{"formula": "trigonal Cd2SeTe", "sg": "#156", "case": "+3% (0001) biaxial strain", "xc": "DFT (PBEsol)", "a-axis length [angstrom]": 4.566, "c lattice constant [angstrom]": 7.075, "ρ [g/cm³]": 5.607, "average distance from each atom to its closest neighbor [angstrom]": 2.701, "shortest Se–X distance (X in the first shell) [angstrom]": 2.642, "longest Se–X distance (X = first-shell neighbor) [angstrom]": 2.723}
{"formula": "TiNbCo6", "sg": "P4/mmm", "xc": "DFT (PBEsol)", "a-axis length [angstrom]": 3.557, "c lattice constant [angstrom]": 7.090, "ρ [g/cm³]": 9.152, "average distance from each atom to its closest neighbor [angstrom]": 2.497, "shortest Ti–X distance (X in the first shell) [angstrom]": 2.491, "longest Ti–X distance (X = first-shell neighbor) [angstrom]": 2.515}
{"formula": "orthorhombic Gd2OSe2", "sg": "#62", "xc": "DFT (PBEsol)", "a-axis length [angstrom]": 15.98, "cell length b [angstrom]": 3.920, "c lattice constant [angstrom]": 6.997, "ρ [g/cm³]": 7.401, "average distance from each atom to its closest neighbor [angstrom]": 2.487, "measured": "a = 16.05, b = 3.938, c = 7.031 Å (153 K, diffraction, on the paper's own axes)"}
{"formula": "orthorhombic CsCrW2O8", "sg": "#49", "xc": "PBE+U", "a-axis length [angstrom]": 4.982, "cell length b [angstrom]": 9.564, "c lattice constant [angstrom]": 7.970}